First-principles data

At the PBE+D3(BJ) level, rhombohedral ordered Al0.5InGa0.5O3 in R3 (-1.5% biaxial strain in the (0001) plane) shows a volume of 10.9 Å³/atom.
According to GGA-PBEsol, cubic nickel(II) oxide (at 20 GPa) (remark: doubtful) has a volume of 8.0 Å³/atom. Experimentally, NiO (Fm-3m) at ambient pressure has a volume of 9.11 Å³/atom (diffraction).
According to GGA-PBE, Cs3Sb2I9 in P-3m1 (+2.4% biaxial strain in the (0001) plane) has a volume of 50.9 Å³/atom. As measured, unstrained Cs3Sb2I9 (P-3m1) has a volume of 45.73 Å³/atom (diffraction).
According to r²SCAN, orthorhombic Mg7PbSe6Te2 in Amm2 (+1.2% uniaxial strain along [001]) has a computed band gap of 2.09 eV.
According to r²SCAN, orthorhombic Nb3Ru2Al7 in Fmmm has a longest distance from Al to its first shell of neighbours of 2.846 Å.
At the GGA-PBE level, orthorhombic PdSn4 in Ccce shows a volume of 24.9 Å³/atom. In experiments on PdSn4 (Ccce), the volume is 23.55 Å³/atom (diffraction).
At the SevenNet-0 (machine-learned potential) level, Er2CuAl3 in R-3m (-0.8% uniaxial strain along [0001]) shows an energy relative to the unstrained cell of 0.361 meV/atom and a uniaxial stress, positive in tension of -0.774 GPa.
According to HSE06@PBE, orthorhombic Cd2ZnSTe2 in Imm2 (-1% biaxial strain in the (001) plane) has a computed smallest direct gap of 1.468 eV.
At the PBE+D3(BJ) level, hexagonal LaInGa in P-6m2 (+0.75% biaxial strain in the (10-10) plane) shows a density of states within about 0.2 eV of the Fermi level of 0.510 states/eV per atom and a mean Fermi velocity of 5.492 10⁵ m/s.
According to PET-OMAD-S+D3(BJ) (machine-learned potential), orthorhombic Ta2O5 (tantala) in Pmm2 has a volume of 12.2 Å³/atom. In experiments on Ta2O5 (Pmmm), the volume is 12.73 Å³/atom (diffraction).
According to LDA, monoclinic CdSb4 in P2_1/c has a volume of 30.8 Å³/atom.
According to LDA+SOC, delta′-niobium nitride (remark: doubtful) has a mean Fermi velocity of 4.778 10⁵ m/s.
According to GGA-PBE, trigonal ordered Ba0.5Sr0.5Mg2Bi2 in P-3m1 (+2.4% uniaxial strain along [1-100]) has a lattice constant a of 4.967 Å, a lattice constant c of 16.27 Å, a density of 5.614 g/cm³, a mean distance to the nearest neighbour of 3.091 Å, a shortest distance from Ba to its first shell of neighbours of 3.593 Å and a longest distance from Ba to its first shell of neighbours of 3.618 Å.
According to GGA-PBEsol, orthorhombic ordered In0.5Al0.5P0.5As0.5 in Pmm2 has a volume of 24.0 Å³/atom.
According to GGA-PBEsol, a sheet of ZrSnS4 (+1.5% uniaxial strain in its plane, at right angles to a shortest lattice vector) (remark: without LO-TO splitting) has a highest zone-center phonon of 343 cm-1.
According to GGA-PBEsol, TaMoCo6 in P-6m2 (-2.25% biaxial strain in the (0001) plane) has a density of states within about 0.2 eV of the Fermi level of 0.949 states/eV per atom, an energy relative to the unstrained cell of 22.40 meV/atom and a mean in-plane stress, positive in tension of -14.77 GPa.
At the GGA-PBEsol level, tetragonal MoSnS4 in P-4m2 shows a density of 5.076 g/cm³, a mean distance to the nearest neighbour of 2.529 Å, a lattice constant a of 4.269 Å, a lattice constant c of 6.154 Å and a mean distance from the Mo site to its 4 nearest neighbours of 2.431 Å.
According to GGA-PBEsol, tetragonal Ca2TiMoO6 in P4/mmm has a density of states within about 0.2 eV of the Fermi level of 0.239 states/eV per atom.
According to GGA-PBEsol, tetragonal LaCo2As2 in I4/mmm (+1.5% biaxial strain in the (001) plane) has a magnetic moment of 0.34 μB/atom. As measured, unstrained LaCo2As2 (I4/mmm) has a saturation moment per atom of 0.2 μB (single crystal, 2 K, magnetization against field).
At the GGA-PBEsol level, a two-dimensional structure of BiSbSe3 shows a computed band gap of 0.61 eV.
At the PET-OMat-S (machine-learned potential) level, GaAl2P2As in P3m1 shows a formation energy of -0.52 eV/atom.
At the r²SCAN level, monoclinic Ag3Zn3Sn2 in Pm (+1% biaxial strain in the (010) plane, other dimensions held) shows a mean distance to the nearest neighbour of 2.751 Å.
According to PBE+D3(BJ), trigonal VHfS2Se2 in P-3m1 has a magnetic moment of 0.18 μB/atom.
According to GGA-PBEsol, Sn3Ge3N8 in P-6 has a computed smallest direct gap of 0.752 eV.
According to GGA-PBEsol, perovskite KMgF3 in Pm-3m (+1% biaxial strain in the (001) plane) has a static dielectric constant of 7.3. In the lab, unstrained KMgF3 (Pm-3m) shows a static permittivity of 5.39 (single crystal, infrared reflectivity at room temperature).
According to GGA-PBEsol, Ru (ruthenium) has an elastic Debye temperature of 578.0 K. Measurements on Ru (P63/mmc) find a Debye temperature of 555 K (compiled low-temperature limit).
According to MACE-MPA-0 (machine-learned potential), monoclinic ordered Sn0.5Si0.5O2 in P2 has a volume of 15.9 Å³/atom.
According to GGA-PBE, orthorhombic TiNbGe2 in Amm2 has a volume of 16.8 Å³/atom.
According to r²SCAN, LaYAl2O6 in I-42m (+1.6% uniaxial strain along [100], other dimensions held) has a hole mass (harmonic mean over directions) of 1.088 m_e.
According to GGA-PBEsol, Cd3MnAs2I2 in P3m1 (-1% uniaxial strain along [1-100]) has a magnetic moment of 0.62 μB/atom.
At the GLLB-SC level, Zn2SiO4 in I-42d shows a computed band gap of 5.03 eV. As measured, Zn2SiO4 (willemite, R-3) has a band gap of 5.4 eV.
According to SevenNet-l3i5 (machine-learned potential), tetragonal KLaRu2O6 in P4/mmm has an elastic constant C44 of 51.89 GPa, a Poisson's ratio (Hill average) of 0.343, a longitudinal speed of sound in a polycrystal of 6.272 km/s, a transverse speed of sound in a polycrystal of 3.065 km/s and an elastic Debye temperature of 439.8 K.